| crystal | space group | case | theory | calculated band gap [eV] | measured |
|---|---|---|---|---|---|
| orthorhombic GeS | Pnma | - | TPSS | 1.15 | band gap = 1.8 eV (orthorhombic) |
| Ta3Zr3Sn2 | Pmm2, #25 | - | PBE | 0.00 | - |
| InGaSeTe | P3m1 | sheet, 3 layers | r2SCAN+D3(BJ) | 0.83 | - |
| Ga5P3As2 | I-4m2 | (100) surface, 7.9 Å film | PBE | 1.15 | bulk GaAs0.4P0.6 (alloy, F-43m): band gap = 2.1 eV (300 K) |
| moganite (silicon(IV) oxide) | - | (0 0 1) surface, 13.7 Å slab | PBE0@PBE | 4.80 | bulk SiO2 (quartz, P3121): band gap = 9.0 eV (approximate) |
| PbSnSeTe(11-20) | R3m, #160 | 4.4 Å slab | HSE06@PBE | 1.62 | - |
| Sc2InGaO6 | R3, #146 | - | PBEsol | 3.24 | - |
| SnZnTe2 | R3m, #160 | - | HSE06@PBE | 0.25 | - |
| CdTeMoO6 | P-421m | sheet, 1 layer | r2SCAN+rVV10 | 3.56 | bulk CdTeMoO6 (tetragonal, P-421m): band gap = 3.59 eV |
| AlBP2 | P-4m2, #115 | - | PBEsol | 0.50 | - |
| Bi2SSeTe | R3m, #160 | - | HSE06@PBE | 0.37 | - |
| SnSi3C4(11-20) | R3m, #160 | 4.8 Å slab | PBE | 0.00 | - |
| W2MoSi6 | C222, #21 | - | HSEsol | 0.33 | - |
| Mg2LaNi(0 0 1) | Cmcm, #63 | 8.2 Å slab | LDA | 0.00 | - |
| RbSrAu10 | P6/mmm, #191 | - | r2SCAN | 0.00 | - |
| Cd8S4Te3Se | P3m1, #156 | - | HSE06@PBE | 0.85 | - |
| aluminum monophosphide (AlP) | - | thin film exposing the (110) face, thickness ≈ 10 Å | r2SCAN | 1.31 | - |
| BiSbSe2Te | R3m | - | HSE06 | 0.69 | BiSbSe2Te (alloy, R-3m): band gap = 0.16 eV (300 K, onset of infrared transmittance) |
| InGa2N3 | Imm2 | (010) surface, 5.0 Å film | HSE06@PBE | 1.92 | - |
| Pb2SSe | R-3m | (11-20) surface, 8.6 Å film | PBEsol | 1.24 | bulk PbS0.5Se0.5 (alloy, Fm-3m): band gap = 0.33 eV (300 K) |
| PtNiSi2 | Pmc21 | - | LDA | 0.00 | - |
| Pb5S2Se3(1 0 0) | I4/mmm, #139 | 8.5 Å slab | PBE | 1.05 | - |
| indium monoarsenide (InAs) | - | thin film exposing the (110) face, t ≈ 9 Å, outermost As atoms replaced with Sb | HSE03 | 1.11 | - |
| TiNiAl2(1 0 0) | I4/mmm, #139 | 4.3 Å slab | r2SCAN | 0.00 | - |
| FeB-type titanium monosilicide(1 0 0) | Pnma, #62 | 12.8 Å slab | PBEsol | 0.00 | bulk TiSi (Pnma): band gap = 0 eV (metallic, no gap) |
| ST12 germanium(0 0 1) | - | 9.0 Å film with H-terminated surfaces | PBE | 1.32 | - |
| Zr2CN(1 1 0) | P4/mmm, #123 | 13.8 Å slab | PBEsol | 0.00 | - |
| 2H-tungsten(IV) telluride | - | 2D form, N = 2 layers | HSE06@PBE | 1.46 | WTe2 (1T'): band gap = 0.06 eV (monolayer, film, epitaxial, approximate, spin-orbit gap, STS and ARPES) |
| InGaS2 | P-3m1, #164 | 2D form, N = 2 layers | HSE06@PBE | 2.27 | - |
| GeSiO4 | P-421m, #113 | - | HSE06@PBE | 4.81 | - |
| Sc2GaN3 | Immm | (010) surface, 4.5 Å film | PBE | 1.35 | - |
| WCu(1 1 0) | P4/mmm, #123 | 7.5 Å slab | PBEsol | 0.00 | - |